{"compound": "tetragonal ZrIr3Ga2", "space_group": "P4/mmm", "system": "at 5 gigapascals", "method": "r²SCAN", "a-axis length [Å]": 2.971, "cell length c [Å]": 10.02, "mass per unit volume [g/cm3]": 15.16, "mean NN distance [Å]": 2.634, "mean distance d_avg of the 12 nearest atoms from the Zr site [Å]": 2.898}
{"compound": "rhombohedral CsAuF6", "space_group": "R-3", "method": "HSE", "remark": "doubtful", "conduction-band effective mass [m_0]": 3.37}
{"compound": "tetragonal SrLaFe2O5", "space_group": "P4/mmm", "method": "r2SCAN+rVV10", "electronic density of states near the Fermi level (within about 0.2 eV) [states/eV per atom]": 0.240, "near-EF spin polarization [%]": -63.23, "largest atomic spin magnetic moment [μB]": 3.683}
{"compound": "2H-YCuO2", "space_group": "P63/mmc", "method": "GGA-PBEsol", "strong optical absorption onset E_onset at 10 μm⁻¹ [eV]": 2.854, "589 nm reflectivity [%]": 18.82, "n at 589 nm": 2.532, "k at 589 nm": 0.000, "n at 193 nm": 1.822}
{"compound": "D019 MoCo3", "space_group": "P63/mmc", "system": "-3% axial strain in the [1-100] direction", "method": "EAM (force field)", "cell volume per atom [Å3/atom]": 12.5, "experiment": "unstrained MoCo3 (P63/mmc): volume = 11.69 Å³/atom (diffraction)"}
{"compound": "orthorhombic InAl3PAs3", "space_group": "Pmm2", "system": "-0.8% axial strain in the [001] direction", "method": "MACE-MPA-0+D3(BJ) (machine-learned potential)", "energy difference ΔE with respect to the unstrained lattice [meV per atom]": 0.240, "longitudinal stress in uniaxial tension (+) or compression (−) [GPa]": -0.405}
{"compound": "cubic Sr2RuAlS6", "space_group": "Fm-3m", "method": "r²SCAN", "formation energy per atom [eV atom⁻¹]": -1.08}
{"compound": "tetragonal SnHgZn2S4", "space_group": "I-42m", "system": "(001) biaxial strain, ε = -1%", "method": "HSE", "remark": "doubtful", "conduction-band effective mass [m_0]": 0.83}